With GGA-PBEsol, we obtain for a neutral Pb-on-S antisite defect (PbS) in PbAlS2F (space group #123) (30 atoms/cell) (remark: doubtful: the moment doesn't fit the electron count, so bands are partly filled on this k-mesh) a total spin magnetic moment of the cell of 0.518 μB and a maximum local spin moment of 0.071 μB.
Calculations on the (010) surface of Mg3Zn2O5 (space group #71) (6.4 Å thick layer) with rigid-ion Morse (force field) yield a surface formation energy of 1.07 J/m2.
With PET-OMat-S+D3(BJ) (machine-learned potential), we obtain for a neutral Ag-on-Cs antisite in Cs2ScAgCl6 (space group Fm-3m) (30-atom cell, from the pure elements) a defect formation energy of 4.47 eV.
Calculations on hcp Na with RPBE yield a density of states within about 0.2 eV of the Fermi energy of 0.462 states/eV per atom and an average vF of 10.54 10⁵ m/s.
Calculations on Hg replacing Tl (HgTl) in AuCu3-type LaTl3 (1-in-24 replacement) with GGA-PBEsol yield a ΔE_sub of 0.00 eV.
Calculations on a neutral Cs vacancy defect (VCs) (site 2 of 2) in Cs3P2Cl9 (space group #164) (relative to the pure elements, supercell of 28 atoms) with r2SCAN meta-GGA yield a defect formation energy of 4.69 eV.
Calculations on Cl replacing Te (ClTe) in PtSTe (space group #164) (1-in-8 replacement) with RPBE yield a density of states within about 0.4 eV of the Fermi energy of 0.356 states/eV per atom.
Calculations on an ultrathin sheet of GeSb2Se4 (space group #160) (1 monolayer) with DFT-LDA (remark: doubtful) yield a conduction band minimum below the vacuum level of 5.88 eV.
Calculations on neutral interstitial H (H_{i}) in ZrN (space group #139) (biaxial ε∥ = -0.75% on (001), 32 atoms/cell) with GGA-PBE yield a largest displacement magnitude among host-lattice atoms of 0.133 Å.
When SrSnO3 (Pnma) is measured, the volume is 13.07 Å³/atom (diffraction). Calculations on orthorhombic SrSnO3 (space group #62) with rigid-ion Morse (force field) yield an atomic volume of 13.4 A^3/atom.
As measured, ZrO2 (P42/nmc) has a = 5.11 Å (tetragonal, face-centred fluorite-type cell) and a density of 6.1 g/cm³ (tetragonal). Calculations on ZrO2 (space group P42/nmc) with DFT-LDA yield a cell parameter a of 3.543 Å, a cell parameter along the c axis of 5.105 Å, a mass density of 6.387 g cm⁻³, a ⟨dNN⟩ of 2.053 Å and a minimum distance between any two atoms of 2.053 Å.
With GGA-PBEsol, we obtain for B replacing P (BP) (next to 2 Mo and 4 Ta) in TaWMo2P4 (space group #25) (doped with 6.25% boron) a density of states within about 0.4 eV of the Fermi energy of 0.360 states/eV per atom.
With GGA-PBEsol, we obtain for TiMo3CN3 (space group #156) a cell parameter a of 2.853 Å and a cell parameter along the c axis of 11.16 Å.
With DFT-LDA, we obtain for CdZn5O6 (space group #156) a compression modulus of 150 GPa.
Calculations on a sheet of Ti3WTe6S2 with r2SCAN meta-GGA yield a net spin moment of 0.15 μ_B/atom.
With GGA-PBEsol, we obtain for the (11-20) surface of InGaAlAs3 (space group #156) (8.2 Å thick layer) a surface formation energy of 0.63 J/m2.